- GaInS2 in P-6m2, No. 187: optB88-vdW formation energy -0.73 eV/atom
- LiH2N in I-4, No. 82: PBE+D3 (remark: doubtful: it includes the strain energy of another functional's geometry) formation energy -0.64 eV/atom [lab value: formation enthalpy -179.5 kJ/mol, or -0.4651 eV/atom (single crystal, 298 K)]
- GeSi2N4 in Imma, No. 74: PET-MAD-S 1.6+D3(BJ) (machine-learned potential) formation energy -0.82 eV/atom
- TiHf2C3 in Immm, No. 71: LAK (remark: doubtful: it includes the strain energy of another functional's geometry) formation energy -0.98 eV/atom
- Fe3MoLi4P4 in Amm2, No. 38: SevenNet-l3i5 (machine-learned potential) formation energy -0.63 eV/atom
- SnGe6Si in P3m1, No. 156: SevenNet-0 (machine-learned potential) formation energy 0.03 eV/atom
- MnAs2P2 in C2/c, No. 15: PBE formation energy -0.19 eV/atom
- antiperovskite Ca3SnO in Pm-3m: MACE-MPA-0 (machine-learned potential) formation energy -1.69 eV/atom
- Dy5Fe2B7 in Cmmm: PBE formation energy -0.10 eV/atom
- InGa3Al2P6 in Pm: SevenNet-l3i5 (machine-learned potential) formation energy -0.46 eV/atom
- PbZnS2 in P3m1: PET-MAD-S 1.6 (machine-learned potential) formation energy -0.69 eV/atom
- NbSbBr in P3m1, No. 156: PBE+D3(BJ) formation energy -0.38 eV/atom
- BaSn2PAs in P4mm: BLYP (remark: doubtful: it includes the strain energy of another functional's geometry) formation energy -0.24 eV/atom
- AlFeLa2O6 in P4/mmm, No. 123: PBE formation energy -2.81 eV/atom
- ScB5P6 in Amm2, No. 38: optB86b-vdW (remark: doubtful: it includes the strain energy of another functional's geometry) formation energy 0.16 eV/atom
- Cd5MgS3Se3 in P3m1, No. 156: r²SCAN formation energy -0.90 eV/atom
- MgCaAsBr in Pmm2, No. 25: PBE+SOC formation energy -1.11 eV/atom
- SnZnLi2S4 in I-42m, No. 121: MACE-MPA-0 (machine-learned potential) formation energy -0.90 eV/atom
- LiSi in Fd-3m, No. 227: RPBE formation energy 0.08 eV/atom [lab value: LiSi (I41/a): formation enthalpy -37 kJ/mol (at 298 K, from hydrogen sorption equilibria)]
- InBN2 in R-3m, No. 166: PET-OMat-S (machine-learned potential) formation energy 0.88 eV/atom
- PbTiO3 in R32: PBE formation energy -2.18 eV/atom [lab value: PbTiO3 (distorted CaTiO3 type, P4mm): formation enthalpy -286.5 kcal/mol (298 K)]
- Hf2LaKO6 in Pmm2, No. 25: PBE formation energy -3.23 eV/atom
- IrFe2V3 in Pmma, No. 51: PBE formation energy -0.23 eV/atom
- beta-GaSe in P6_3/mmc, No. 194: r²SCAN (remark: doubtful: it includes the strain energy of another functional's geometry) formation energy -0.69 eV/atom [lab value: GaSe (phase not stated): formation enthalpy -35 kcal/mol (298 K, combustion calorimetry)]
- Sr2SeSO2 in Cc, No. 9: SevenNet-0 (machine-learned potential) formation energy -1.68 eV/atom
- MnHo2O4 in Cmce, No. 64: PBE+U formation energy -3.23 eV/atom
- In2Zn3GeO8 in Cm, No. 8: PBE (remark: doubtful: it includes the strain energy of another functional's geometry) formation energy -1.49 eV/atom
- TiZrGe2 in Pmmn, No. 59: PBE formation energy -0.54 eV/atom
- Fe4MnTa in P6_3mc, No. 186: SevenNet-0 (machine-learned potential) formation energy -0.13 eV/atom
- Cd6Se5Te in R3, No. 146: PW91 (remark: doubtful: it includes the strain energy of another functional's geometry) formation energy -0.57 eV/atom
- In3GaBi4 in P-43m: LDA formation energy 0.05 eV/atom
- AlGaIn2Se6 in P-6m2, No. 187: LDA (remark: doubtful: it includes the strain energy of another functional's geometry) formation energy -0.46 eV/atom